[LDA (VWN)] Na2Hg2CSe (space group P-6m2): computed bandgap = 0.00 eV
[GW (G0W0@PBE)] CsCl (space group Fm-3m), in the unit cell of RbCl: computed bandgap = 7.68 eV [lab value: unstrained CsCl (Pm-3m): band gap = 8.3 eV]
[HSE03] Ga2PAs (space group R3m): computed bandgap = 1.73 eV [lab value: Ga2PAs (alloy, F-43m): band gap = 2.0 eV (300 K)]
[DFT-LDA] Pb3ZrSn2O9 (space group P4/mmm): computed bandgap = 2.19 eV
[PBEsol+D3] BiSb3SeTe5 (space group Cm), -2% equibiaxial strain in (001): computed bandgap = 0.26 eV
[PBE+D3(BJ)] Ga2TeSe (space group R3m): computed bandgap = 0.31 eV [lab value: GaTe0.5Se0.5 (alloy, monoclinic, C2/m): band gap = 1.8 eV (nanostructure, photoluminescence)]
[vdW-DF-C09] Rb2Se3 (space group Cmc2_1), -2.25% [010] uniaxial strain, lateral dimensions fixed: computed bandgap = 0.54 eV
[revPBE] PtPdAu2 (space group P2/m): computed bandgap = 0.00 eV
[hybrid DFT (HSE06)] W2MoSi6 (space group C222): computed bandgap = 0.33 eV
[GW (G0W0@PBE)] β-NaS (space group P63/mmc): computed bandgap = 2.87 eV
[GLLB-SC] BiSb3S6, 2D sheet, +1.6% equibiaxial in-plane strain: computed bandgap = 1.34 eV
[vdW-DF-C09] BaPbNb2O6 (space group P4/mmm): computed bandgap = 0.00 eV
[PBE+U] Ta2NbVO10 (space group Pm), at a pressure of 3 GPa: computed bandgap = 1.56 eV
[hybrid DFT (HSE06)] Hg6SeS2Te3 (space group P31m), in the unit cell of Cd6SeS2Te3: computed bandgap = 0.00 eV
[hybrid DFT (HSE06)] wurtzite CdS (space group P63mc): computed bandgap = 1.94 eV [lab value: band gap = 2.4 eV (295 K)]
[DFT (PBEsol)] IrAl5 (space group R-3c), -0.8% equibiaxial strain in (0001): computed bandgap = 0.00 eV
[DFT (r2SCAN)] C49 ZrSi2, -1% equibiaxial strain in (001): computed bandgap = 0.00 eV [lab value: unstrained ZrSi2 (Cmcm): band gap = 0 eV (metallic, no gap)]
[hybrid DFT (HSE06)] YSc2In2N5 (space group Imm2), -2% biaxial strain in the (001) plane: computed bandgap = 1.92 eV
[DFT (r2SCAN)] Tl2Ga2SSe3 (space group P3m1): computed bandgap = 0.34 eV
[hybrid DFT (HSE06)] MnCl2 (space group C2/m), -1.2% equibiaxial strain in (001): computed bandgap = 4.88 eV
[DFT (r2SCAN)] CsI (space group Fm-3m), ε_biax = +3% in the (001) plane, all other strains zero: computed bandgap = 4.31 eV [lab value: unstrained CsI (B2 (CsCl-type), Pm-3m): band gap = 6.3 eV]
[DFT (PBE)] LiScHfZrO6 (space group I-4): computed bandgap = 3.07 eV
[TPSS] CdZnAsCl (space group R3m), at a pressure of 2 GPa: computed bandgap = 0.00 eV
[PBEsol+U] Cd4Mg2S3Se3 (space group P3m1): computed bandgap = 1.00 eV
[DFT (r2SCAN)] Ba2GaSbO6 (space group P4/mmm): computed bandgap = 0.63 eV
[DFT (PBE)] YSi2NbO8 (space group I-4), +1.5% biaxial strain in the (100) plane: computed bandgap = 2.64 eV
[DFT (PBEsol)] GdS (space group Fm-3m), -3% biaxial strain in the (11-20) plane: computed bandgap = 0.00 eV
[HSEsol] TiSiO4 (space group C2), +4.5% uniaxial strain along [001], other dimensions held: computed bandgap = 5.20 eV
[PBE0@PBE] MoSe2, 2D sheet: computed bandgap = 2.74 eV
[PBE0] WMoSi4 (space group P2), +1% equibiaxial strain in (100) (remark: doubtful: the step to a band edge, which was taken from another method's bands, may not hold here): computed bandgap = 1.04 eV
[rSCAN] LaYLuScO6 (space group R3): computed bandgap = 4.39 eV
[DFT (r2SCAN)] HfWO5 (space group Pmma): computed bandgap = 0.49 eV